Calculated properties

Formula  Symmetry  Case  experiment  Functional  Remark  Cell volume per atom [Å³ per atom]
K2SnSeTe  P21/m  -  -  HSE06  -  39.9
orthorhombic La$_{2}$Ti$_{4}$CoIr$_{3}$  No. 38  -  -  PET-OMat-S (machine-learned potential)  -  19.7
hexagonal TaNbCN  No. 186  -  -  MACE-MPA-0 (machine-learned potential)  -  11.0
rhombohedral MgGePAs  No. 160  -  -  LDA  -  23.3
orthorhombic Sc$_{2}$HfP$_{2}$  No. 71  -  -  r2SCAN  -  20.6
tetragonal WPtAg  No. 129  -  -  vdW-DF3-opt1  -  15.9
trigonal ordered Mg$_{0.75}$Zn$_{0.25}$O  No. 156  -1% uniaxial strain along [0001]  -  PET-MAD-S 1.6 (machine-learned potential)  -  11.8
WO2  Fm-3m  at 15 GPa  WO2 (P21/c) at ambient pressure: volume = 11.09 Å³/atom (diffraction)  PBEsol  -  9.4
hexagonal Ti$_{2}$CuAg$_{3}$  No. 187  +1.5% biaxial strain in the (11-20) plane  -  TM  doubtful: the cell isn't fully relaxed  16.0
tetragonal Y$_{2}$AuO$_{2}$  No. 139  -  -  MACE-MPA-0 (machine-learned potential)  -  18.6
trigonal NaCaLaF$_{6}$  No. 143  -1% biaxial strain in the (0001) plane  -  PET-OMat-S (machine-learned potential)  -  13.6
HfZrTa2Si2  Cm  -  -  r2SCAN  -  17.3
cubic Sr$_{6}$AlFeO$_{2}$  No. 225  -0.5% uniaxial strain along [111]  -  BEEF-vdW  doubtful  27.9
rhombohedral Nb$_{4}$Ru  No. 166  -  -  MS0  -  16.8
monoclinic In$_{2}$BNP$_{2}$  No. 8  -1.5% uniaxial strain along [001]  -  r2SCAN  -  17.0
orthorhombic ordered YIn$_{1.5}$Al$_{1.5}$  No. 47  -  -  MACE-MPA-0 (machine-learned potential)  -  22.3
monoclinic PtNb$_{2}$S$_{4}$Se$_{2}$  No. 12  -  -  r²SCAN+D3(BJ)  -  20.1
tetragonal BaMgGa$_{3}$  No. 119  -  -  r2SCAN  -  23.7
SrSe  P63/mmc  -  SrSe (Fm-3m): volume = 30.23 Å³/atom (diffraction)  vdW-DF-cx  -  30.8
cubic ordered Nb$_{3}$Te$_{0.5}$Se$_{0.5}$  No. 200  -  -  r2SCAN  -  17.7
triclinic ordered MgAgGaSe$_{0.5}$S$_{2.5}$  No. 1  -  -  r²SCAN+D3(BJ)  -  22.2
rhombohedral LiTaSe$_{3}$  No. 161  -  -  r2SCAN  -  22.1
Cd6Te5Se  Cm  -  -  bond-order (force field)  -  32.9
cubic B$_{4}$AsN$_{3}$  No. 215  -  -  r2SCAN  -  7.7